{"compound": "sodium lead lanthanum bromide (NaPbLaBr6)", "space_group": "P3, #143", "method": "DFT (PBEsol)", "bulk modulus [GPa]": 35}
{"compound": "V11Mo intermetallic", "space_group": "Immm, #71", "system": "[010] axis strained uniaxially by +0.75%", "method": "HSE06 hybrid DFT", "calculated band gap [eV]": 0.00}
{"compound": "FeTi2Ga2", "space_group": "P4/mbm", "system": "+3% biaxial strain in the (001) plane, other dimensions held", "method": "DFT (PBEsol)", "electronic density of states near the Fermi level (within about 0.2 eV) [states/eV per atom]": 0.706, "spin polarization P close to the Fermi level [%]": 1.31, "highest spin moment of any atom [Bohr magnetons]": 1.938, "direction-averaged in-plane stress σip (positive for tension) [GPa]": 8.026}
{"compound": "nickel germanide (NiGe2)", "space_group": "Cmce, #64", "system": "+1% isotropic strain within the (010) plane", "method": "DFT (PBEsol)", "calculated band gap [eV]": 0.00}
{"compound": "Nb6NiAu intermetallic", "space_group": "Pm-3, #200", "method": "r2SCAN meta-GGA", "volume [Å³/atom]": 17.1}
{"compound": "C4H4O2", "space_group": "P2_1, #4", "method": "DFT-LDA", "volume [Å³/atom]": 8.8, "measured": "volume 10.46 Å³/atom (154 K, diffraction)"}
{"compound": "Pt2TaS4Te2", "space_group": "C2/m, #12", "method": "HSE06 hybrid DFT", "remark": "doubtful: the run may have ended in a false, metastable or unconverged electronic or spin state", "electronic density of states near the Fermi level (within about 0.2 eV) [states/eV per atom]": 0.289}
{"compound": "InZnPSe", "space_group": "R3m, #160", "method": "MACE-MPA-0+D3(BJ) (machine-learned potential)", "enthalpy of formation [eV per atom]": -0.41}
{"compound": "IrNiCu3Al5 intermetallic", "space_group": "Cm, #8", "method": "PET-OMat-S (machine-learned potential)", "isotropic shear modulus μ (Hill approximation) [GPa]": 64.13, "Hill Young's modulus EH [GPa]": 165.7, "Voigt-Reuss-Hill Poisson ratio ν_VRH": 0.292, "longitudinal acoustic velocity (polycrystalline average) [km/s]": 5.654, "polycrystalline transverse sound velocity [km/s]": 3.066, "θD from the mean sound velocity [K]": 422.3}
{"compound": "B2 AlRu", "system": "ε_biax = +1.6% in the (110) plane, all other strains zero", "method": "LAK", "electronic density of states near the Fermi level (within about 0.2 eV) [states/eV per atom]": 0.801, "mean carrier speed at the Fermi energy [10⁵ m/s]": 5.525, "ΔE vs. the undeformed cell [meV per atom]": 7.466, "direction-averaged in-plane stress σip (positive for tension) [GPa]": 7.053}
{"compound": "rhombohedral Ni3C", "method": "DFT (PBEsol)", "calculated band gap [eV]": 0.00}
{"compound": "copper hafnium antimonide (CuHf2Sb3)", "space_group": "P-4m2, #115", "method": "AM05", "remark": "doubtful: the k-mesh, or the interpolation on it, may be too coarse", "electronic density of states near the Fermi level (within about 0.2 eV) [states/eV per atom]": 0.550}
{"compound": "MoW3Co8 intermetallic", "space_group": "P-4m2, #115", "method": "HSE12", "calculated band gap [eV]": 0.00}
{"compound": "BaAu2 intermetallic", "space_group": "P6/mmm, #191", "method": "vdW-DF", "enthalpy of formation [eV per atom]": -0.90}
{"compound": "C4H3BrN2", "space_group": "P21/c", "system": "at 2 GPa", "method": "HSE06+D3(BJ)", "volume [Å³/atom]": 10.9, "measured": "C4H3BrN2 (P21/c) at ambient pressure: volume 12.61 Å³/atom (193 K, diffraction)"}
{"compound": "barium cobalt osmium oxide (Ba2CoOsO6)", "space_group": "Fm-3m, #225", "method": "TM", "electronic density of states near the Fermi level (within about 0.2 eV) [states/eV per atom]": 0.784, "spin polarization P close to the Fermi level [%]": 28.99, "highest spin moment of any atom [Bohr magnetons]": 2.607}
{"compound": "Ga2Ir4Sr4SiGe", "space_group": "I4mm, #107", "method": "PET-OMat-S (machine-learned potential)", "frequency of the lowest Γ-point optical mode (negative values denote imaginary frequencies) [cm-1]": 67.50}
{"compound": "CIP", "space_group": "Pmmn", "method": "rev-vdW-DF2", "enthalpy of formation [eV per atom]": 0.86}
{"compound": "Cd3Mg2Se3Te2", "space_group": "R3m, #160", "system": "-4.5% isotropic strain within the (10-10) plane", "method": "r2SCAN meta-GGA", "electron band mass [m_e]": 0.13}
{"compound": "Sn4TeS7", "space_group": "P3m1, #156", "method": "evGW0@r2SCAN", "calculated minimum direct energy gap [eV]": 1.810}
{"compound": "Al4AsSb3", "space_group": "R3m, #160", "method": "SevenNet-l3i5 (machine-learned potential)", "volume [Å³/atom]": 28.7}
{"compound": "gallium antimonide (GaSb)", "system": "ε_biax = -2.4% in the (001) plane, all other strains zero", "method": "DFT-LDA", "ΔE vs. the undeformed cell [meV per atom]": 13.38, "direction-averaged in-plane stress σip (positive for tension) [GPa]": -3.385}
{"compound": "orthorhombic InLaO3", "method": "DFT (PBEsol)", "harmonic mean of the directional hole effective masses [m_e]": 1.048}
{"compound": "SrMg2Hg6 intermetallic", "space_group": "Immm, #71", "system": "+2.4% isotropic strain within the (001) plane", "method": "HSE06 hybrid DFT", "electronic density of states near the Fermi level (within about 0.2 eV) [states/eV per atom]": 0.302, "direction-averaged in-plane stress σip (positive for tension) [GPa]": 1.272}